Compound	Space group	Case	Functional	Remark	Theoretical Eg^dir [eV]	lab value
3C-SiC	F-43m	(110) surface, 6.2 Å film, hydrogen-capped	HSE06@PBE	-	3.449	bulk SiC (cubic, F-43m): smallest direct gap = 6.0 eV (300 K)
InSe	R3m, No. 160	two-dimensional crystal, 3-layer slab	r2SCAN+D4	-	1.252	bulk InSe (rhombohedral, R3m): smallest direct gap = 1.35 eV
Cd3SSeTe	Imm2, No. 44	-	HSE06@PBE	-	1.179	-
CdIn4As4S(11-20) surface	R3m, No. 160	6.5 Å thin film	PBE	-	0.862	-
chalcopyrite AgAlS2	I-42d, No. 122	-	HSE06	-	3.135	band gap = 3.19 eV (single crystal, 300 K, thermoreflectance)
α-cristobalite SiO2	P41212	(001) surface, 5.3 Å film	r2SCAN	-	4.098	bulk SiO2 (P42/mnm): optical gap = 8.75 eV (single crystal, 290 K, optical absorption threshold)
RbF	-	(001) slab, ~11 Å thick	r2SCAN	doubtful	5.845	-
MgZnSe2	R3m	(11-20) surface, 4.0 Å film	RPBE	-	2.956	-
SnSSe	P63mc, No. 186	two-dimensional crystal, 4-layer slab	HSE06@PBE	-	1.494	-
Al5PAs3Sb	Imm2, No. 44	-	PBEsol	-	1.028	-
ordered In0.75Ga0.25Se	Pm, No. 6	two-dimensional crystal, 2-layer slab	optB88-vdW	-	0.893	-
BiSbTe3	R3m	sheet, 3 layers	PBE+D3(BJ)	-	0.332	-
CuPt-ordered In0.5Al0.5P(11-20) surface	-	6.0 Å thin film	PBE	-	0.607	In0.5Al0.5P (alloy, F-43m): smallest direct gap = 2.69 eV (film, 5 K)
GaAl2PAs2	P3m1	-	HSE06@PBE	-	2.203	-
NaLiY2Se4	C2/m	-	vdW-DF2	-	1.995	-
Zr2SnSiO8(100) surface	I-4m2, No. 119	6.8 Å thin film	HSE06@PBE	-	4.062	-